Simulation summary

When Cd3Zn3S2Se4 (Pm) is calculated with r2SCAN, the theoretical band gap is 1.23 eV.

When BiInO3 (Pnma) is calculated with r2SCAN, the theoretical band gap is 3.00 eV.

We ran r²SCAN+SOC on the (100) surface of BaAg2In2 (P4/nmm) (9.5 Å film) and found that its theoretical band gap is 0.00 eV.

When a sheet of NbMo2SSe5 (Cm) (2 ML) is calculated with HSE06+D3(BJ), the theoretical band gap is 0.00 eV.

We ran GW (G₀W₀@HSE06) on Sb2Te2O7 (C2/m) and found that its theoretical band gap is 4.33 eV.

When Rb2N3I(100) (P4/mbm) (6.2 Å thick) is calculated with HSE06, the theoretical band gap is 4.79 eV.

We ran HSE06 on the (110) surface of Pd-Cu-Zn-Al compound PdCuZnAl (F-43m) (4.2 Å thick) and found that its theoretical band gap is 0.00 eV.

We ran HSE06 on V7Ru (I4/mmm) and found that its theoretical band gap is 0.00 eV.

When Cs2PbCl2I2 (I4/mmm) is calculated with LAK, the theoretical band gap is 3.08 eV. Experimentally, Cs2PbCl2I2 (I4/mmm) has an optical gap of 3.04 eV.

We ran HSE06 on the Mg-Pt compound Mg5Pt2 (C2/c) and found that its theoretical band gap is 0.00 eV.

When the (110) surface of Ir4Rh5Ni (P4/mmm) (3.8 Å film) is calculated with r2SCAN, the theoretical band gap is 0.00 eV.

When the (100) surface of BaAl2Te4 (barium aluminum telluride) (P4/nbm) (12.7 Å thick) is calculated with HISS, the theoretical band gap is 2.92 eV.

We ran r2SCAN on the Zr-Ti-Nb-Ni compound Zr2Ti2Nb2Ni9 (P1) and found that its theoretical band gap is 0.00 eV.

We ran HSEsol on the (11-20) surface of BaIrAlO6 (P312) (5.1 Å film) and found that its theoretical band gap is 2.15 eV.

We ran HSE06 on the (100) surface of Ti-Rh compound Ti7Rh (Immm) (6.1 Å thick) and found that its theoretical band gap is 0.00 eV.

When the (010) surface of Y2ScGaN4 (yttrium scandium gallium nitride) (C2/m) (4.9 Å thick) is calculated with HISS+SOC (remark: doubtful: the run may have ended in a false, metastable or unconverged electronic or spin state), the theoretical band gap is 0.00 eV.

When the (10-10) surface of K2AgVCl6 (potassium silver vanadium chloride) (P-3m1) (11.9 Å thick) is calculated with HSE06, the theoretical band gap is 2.72 eV.

We ran MN12-SX on KAlSe2 (potassium aluminum selenide) (C2/c) and found that its theoretical band gap is 3.35 eV.

We ran HSE06 on a (100) film of Cd2HgTe3 (about 14 Å thick ({11-20} on the underlying hexagonal axes)) and found that its theoretical band gap is 1.77 eV.

We ran MVS on AuIn8Bi2 (C2/m) and found that its theoretical band gap is 0.00 eV.

When the (110) surface of CaScHf2N4 (calcium scandium hafnium nitride) (Imma) (11.4 Å thick) is calculated with PBEsol, the theoretical band gap is 0.00 eV.

When the Mn-Fe-Co compound Mn3Fe2Co2 (R3m) is calculated with HSE12, the theoretical band gap is 0.00 eV.

We ran r2SCAN on the (0001) surface of SrCa8Pd6 (R-3) (12.0 Å film) and found that its theoretical band gap is 0.00 eV.

We ran PBEsol on a (111) film of Ti6In2N (about 10 Å thick (on the ordered crystal's own axes), with Sc for the outermost In) and found that its theoretical band gap is 0.00 eV.